Computed values

Compound, Space group, Case, Functional, Remark, Result, measured
pyrochlore Gd2Ti2O7(110) covered by cubic ZnTe(110), -, -, r2SCAN+rVV10 with HSE06 band edges, 4f levels left out, ΔEv (ZnTe relative to Gd2Ti2O7) 2.99 eV; ΔEc (ZnTe relative to Gd2Ti2O7) 0.533 eV, -
alpha-Zn3P2, "P4_2/nmc, tetragonal", -, r²SCAN, -, atomic volume 18.3 Å^3/atom, volume 18.59 Å³/atom (diffraction)
Ga2Ti7O6, "C2/m, monoclinic", -, r2SCAN+rVV10, -, work of adhesion to Cu(001) (r2SCAN+rVV10) 1.95 J m-2; excess energy per unit area of the interface with copper (001) at the r²SCAN+rVV10 level 1.64 J m-2; wetting ratio Wad/2γ with Cu(001) (r²SCAN+rVV10) 0.48, -
orthorhombic ZnGeN2(010) on a monoclinic AlGa3N4(010) [wurtzite (11-20)] substrate, -, -, r2SCAN+rVV10, -, work of separation (WoS) 4.29 J m-2; d_min (film–substrate) 1.89 angstrom; dipole-induced potential shift at the interface 0.283 eV, -
P6422 TaSi2(10-11) on P63mc AlN(10-10), -, -, r2SCAN+rVV10, this method failed a lab check: work of separation, work of separation (WoS) 2.09 J m-2, -
NbV2W7, P2/m, (100) surface, r²SCAN, -, WF 3.94 eV, -
"hexagonal Ta2AlC(0001) on a hexagonal AlN(0001)B substrate, lattice match 2", -, -, r2SCAN+rVV10, this method failed a lab check: work of separation, work of separation (WoS) 4.84 J m-2, -
face-centered cubic Pt(111) on a hexagonal Si3N4(0001) substrate, -, -, r2SCAN+rVV10, this method failed a lab check: work of separation, work of separation (WoS) 3.27 J m-2, -
W2Be, "I4/mcm, tetragonal", -, r²SCAN, -, atomic volume 13.0 Å^3/atom, -
P-31m Ta2N(0001) on Fm-3m Na2Se(111), -, -, r2SCAN+rVV10, this method failed a lab check: work of separation, work of separation (WoS) 0.737 J m-2, -
Ir(001)/LiTaO3(10−10) stack, -, -, r2SCAN+rVV10, -, equilibrium interfacial distance d0 1.69 angstrom, -
orthorhombic Ni2Si(001) on a cubic CdF2(111) substrate, -, -, r2SCAN+rVV10, -, d_min (film–substrate) 1.67 angstrom; dipole-induced potential shift at the interface 0.252 eV, -
In0.5Ga0.5As0.9375Sb0.0625/Al0.625Ga0.375As0.25Sb0.75 heterostructure on a (001) InP substrate, -, -, HSE06+SOC, -, ΔEc (Al0.625Ga0.375As0.25Sb0.75 relative to In0.5Ga0.5As0.9375Sb0.0625) 0.952 eV; ΔEv (In0.5Ga0.5As0.9375Sb0.0625 relative to Al0.625Ga0.375As0.25Sb0.75) -0.313 eV; calculated energy gap of In0.5Ga0.5As0.9375Sb0.0625 0.562 eV; calculated energy gap of Al0.625Ga0.375As0.25Sb0.75 1.20 eV, -
cubic Cs2SnCl6(111) covered by monoclinic V2O5(001), -, -, r2SCAN+rVV10 with HSE06 band edges, -, ΔEv (V2O5 relative to Cs2SnCl6) -1.70 eV; ΔEc (V2O5 relative to Cs2SnCl6) -2.79 eV, -
P6222 NbGe2(10-10) on Fm-3m CaS(100), -, -, r2SCAN+rVV10, -, d_min (film–substrate) 2.50 angstrom; dipole-induced potential shift at the interface 1.03 eV, -
NaCl-type TbN(100) covered by cubic BaO(100), -, -, r2SCAN+rVV10 with HSE06 band edges, 4f levels left out, ΔEv (BaO relative to TbN) -1.42 eV; ΔEc (BaO relative to TbN) 1.08 eV, -
MgHf2N2, "P-3m1, trigonal", -, vdW-DF-cx, -, net magnetic moment μ 0.00 μB per atom, -
cubic Ca3BiN(100) on a polar orthorhombic ZrO2(100) substrate, -, -, r2SCAN+rVV10, -, work of separation (WoS) 1.78 J m-2; d_min (film–substrate) 1.95 angstrom; dipole-induced potential shift at the interface -1.25 eV, -
F-43m CdS(110) on P42/mnm GeO2(110), -, -, r2SCAN+rVV10 with HSE06 band edges, -, ΔEv (CdS relative to GeO2) 2.30 eV; ΔEc (CdS relative to GeO2) 0.663 eV, -
β-Al0.25In0.25Ga1.5O3/β-(AlxGa1−x)2O3 (x = 0.75) heterostructure on a (001) β-Al0.5Ga1.5O3 substrate, -, -, a dielectric-dependent hybrid+SOC, -, ΔEc (β-Al1.5Ga0.5O3 relative to β-Al0.25In0.25Ga1.5O3) 1.29 eV; calculated energy gap of β-Al0.25In0.25Ga1.5O3 5.11 eV; calculated energy gap of β-Al1.5Ga0.5O3 6.75 eV, -
"trigonal SrMg2Bi2(0001) covered by hexagonal BN(0001), lattice match 2", -, -, r2SCAN+rVV10 with HSE06 band edges, -, ΔEv (BN relative to SrMg2Bi2) -3.70 eV; ΔEc (BN relative to SrMg2Bi2) 1.25 eV, -
cubic LuS(100) on an orthorhombic SrSnO3(010) substrate, -, -, r2SCAN+rVV10, -, d_min (film–substrate) 2.06 angstrom; dipole-induced potential shift at the interface -0.651 eV, -
a-HfO2 with a PtW overlayer, -, -, r²SCAN, a learned potential made the glass; this method failed a lab check: effective work function on HfO₂, metal gate effective work function 4.34 eV, -
cubic NaBr(100) on a L-Mg2NF(001) substrate, -, -, r2SCAN+rVV10, -, work of separation (WoS) 0.633 J m-2; d_min (film–substrate) 2.60 angstrom; dipole-induced potential shift at the interface 0.0412 eV, -
orthorhombic MgSiN2(010) covered by orthorhombic Si2N2O(110), -, -, r2SCAN+rVV10 with HSE06 band edges, -, ΔEv (Si2N2O relative to MgSiN2) -1.27 eV; ΔEc (Si2N2O relative to MgSiN2) -0.203 eV, -
CrB-type NiB(110) on a monoclinic HfO2(111) substrate, -, -, r2SCAN+rVV10, this method failed a lab check: work of separation, work of separation (WoS) 1.35 J m-2, -
cubic K2O(111) on an anti-K2NiF4-type Ca4P2O(101) substrate, -, -, r2SCAN+rVV10, -, work of separation (WoS) 0.916 J m-2; d_min (film–substrate) 2.20 angstrom; dipole-induced potential shift at the interface -1.95 eV, -
a-Ta0.6Nd0.4O1.28N0.55 on a 4H-SiC substrate, -, -, dielectric-dependent PBE0, a learned potential made the glass; 4f levels left out, calculated insulator band gap 3.98 eV, -
Nb3BeC, "Cmcm, orthorhombic", -, r2SCAN+rVV10 with HSE06's edges, -, "electron Schottky barrier in contact with GaN(10−10) from r2SCAN+rVV10 using HSE06 band edges 1.20 eV; Schottky barrier EF − EV at the junction with GaN(10−10) (r2SCAN+rVV10, HSE06-corrected band edges) 2.05 eV", -
hexagonal InGaO3(11-20) covered by cubic SrF2(110), -, -, r2SCAN+rVV10 with HSE06 band edges, -, ΔEv (SrF2 relative to InGaO3) -2.15 eV; ΔEc (SrF2 relative to InGaO3) 3.63 eV, -
zircon-type HfSiO4(110) on a monoclinic ZrO2(110) substrate, -, -, r2SCAN+rVV10, -, work of separation (WoS) 1.19 J m-2; d_min (film–substrate) 1.91 angstrom; dipole-induced potential shift at the interface 1.43 eV, -
hexagonal Hf(0001) on an α-CaF2(111) substrate, -, -, r2SCAN+rVV10, -, d_min (film–substrate) 2.29 angstrom; dipole-induced potential shift at the interface 2.26 eV, -